According to PET-OMat-S (machine-learned potential), ScCoTeSe (#156) has a volume of 21.0 A^3/atom. According to PBE, TaTi3Si2Ge2 (Pmmm) has a volume of 15.8 A^3/atom. At the r²SCAN level, TaNbN2 (#38) (uniaxially strained by +0.5% along [100]) shows a volume of 10.7 A^3/atom. At the GFN1-xTB (tight binding) level, HfGeSi4N8 (#160) (-3% equibiaxial strain in (10-10)) shows a volume of 9.2 A^3/atom. At the PBEsol level, Na4Cr4PAs3 (#25) (uniaxially strained by +1.6% along [001]) shows a volume of 18.6 A^3/atom. According to SevenNet-0+D3(BJ) (machine-learned potential), CsLiS2 (#156) has a volume of 29.2 A^3/atom. At the PBE level, Sr2CoMoO6 (#225) (at p = 4.5 GPa) shows a volume of 12.1 A^3/atom. As measured, unstrained LaCuOSe (P4/nmm) has a volume of 18.19 Å³/atom (diffraction). At the r2SCAN+D3(BJ) level, LaCuOSe (P4/nmm) (-0.8% biaxial strain in the (001) plane) shows a volume of 17.6 A^3/atom.